Computed values

According to hybrid DFT (HSE06), Ag$_3$Hg$_2$In$_3$Se$_6$Te$_2$ (P1) has a hole mass (harmonic mean over directions) of 0.168 m_e and an energy of mixing from Ag3Hg2In3Te8 and Ag3Hg2In3Se8 in the P-4 structure of 8.808 meV/atom. At the DFT (r2SCAN) level, Bi substituting for In in Co4InSe8 (F-43m) (1 in 4) shows a lattice constant a of 10.28 Å, a mean distance from the doped site to its 4 nearest neighbours of 2.655 Å and a change in volume per atom of 1.440 %. According to HSEsol, the (010) BaGaIn$_2$ surface (Amm2) (5.0 Å thick) has a work function of 3.37 eV. According to DFT-PBEsol, GeIrMnTi (F-43m) (remark: without LO-TO splitting) has a highest zone-center phonon frequency of 251 cm-1. According to SevenNet-l3i5 (machine-learned potential), Mn replacing vanadium (site 1 of 2) in GaN$_2$SiV$_4$ (P-6m2) (1-in-16 replacement) has a substitution energy of 1.05 eV. According to SevenNet-0 (machine-learned potential), a neutral vacancy on the Nb sublattice (next to 1 Ge and 13 Nb) in GeNb$_8$ (Fmmm) (36-site supercell, μ_Ge at the Ge-rich limit) has a formation energy of 2.18 eV. At the PET-OMAD-S (machine-learned potential) level, a neutral vacancy on the Mg sublattice in ordered Mg$_{0.25}$Cd$_{0.5}$Hg$_{0.25}$Te (Amm2) (32-atom cell, chemical potentials of the pure elements) shows a formation energy of 3.03 eV. According to DFT-PBEsol, Ti substituting for Al in CuZn2AlS4 (I-42m) (1 in 5) (remark: doubtful) has a computed widest gap near the Fermi level of 1.167 eV. At the hybrid DFT (HSE06) level, a neutral vacancy on the Ti sublattice (site 3 of 3) in Sn$_2$Ti$_5$ (C2/m) (28 atoms/cell) shows a density of states within about 0.4 eV of the Fermi level of 0.664 states/eV per atom. At the DFT (LDA) level, the (10-11) Pt$_4$Rh surface (R-3m) (7.1 Å thick) (remark: doubtful: it includes the strain energy of another functional's geometry) shows a surface energy of 2.73 J/m2. According to PBEsol+D3(BJ), the (11-20) GaO$_3$Si surface (P-31m) (9.4 Å thick) has an ionization energy of 7.36 eV. At the DFT-PBEsol level, Co$_4$NiRu (Amm2) (remark: without LO-TO splitting) shows a highest zone-center phonon frequency of 299 cm-1. According to DFT-PBEsol, the (100) BaCu$_2$Sb$_2$ surface (P4/nmm) (6.9 Å thick) has a surface energy of 0.69 J/m2. According to rev-vdW-DF2, an ultrathin sheet of S$_2$Ti (R3m) (5-layer slab) has a density of states within about 0.2 eV of the Fermi level of 0.543 states/eV per atom. At the hybrid DFT (HSE06) level, the (110) surface of Mg2LaPd (Cmcm) (11.9 Å film) shows a density of states within about 0.2 eV of the Fermi level of 0.619 states/eV per atom. According to r2SCAN+SOC, a neutral vacancy on the Pt sublattice (site 3 of 4) in Pd$_2$Pt$_9$Zn (P4/mmm) (48 atoms/cell) has a density of states within about 0.4 eV of the Fermi level of 1.093 states/eV per atom. At the DFT (r2SCAN) level, Li substituting for Zn in Pt9CuZn2 (P4/mmm) (1 in 8) shows a substitution energy of -0.34 eV. At the DFT (LDA) level, the (001) PtPu$_2$ surface (Pnma) (9.2 Å thick) shows a work function of 3.28 eV. At the hybrid DFT (HSE06) level, MnTiW$_2$ (F-43m) (remark: doubtful: it includes the strain energy of another functional's geometry) shows a formation energy of 0.41 eV/atom. According to hybrid DFT (HSE06), the (100) Cu$_2$InSn surface (Pmmn) (8.2 Å thick) (remark: doubtful) has a density of states within about 0.2 eV of the Fermi level of 0.363 states/eV per atom. According to BLYP, A15 Mo3Si (Pm-3n) has a density of states within about 0.4 eV of the Fermi level of 0.493 states/eV per atom. As measured, In2O12W3 (Pbcn) has a volume of 18.38 Å³/atom (diffraction). According to hybrid DFT (HSE06), orthorhombic In$_2$O$_{12}$W$_3$ has a volume of 19.1 Å³/atom. At the hybrid DFT (HSE06) level, the (10-10) Ag$_3$In$_2$La surface (P6$_3$/mmc) (4.1 Å thick) (remark: doubtful: it includes the strain energy of another functional's geometry) shows a surface energy of 0.82 J/m2. According to PBEsol+D3, ordered AlP$_{0.4}$As$_{0.2}$Sb$_{0.4}$ (Imm2) has a computed band gap of 0.66 eV.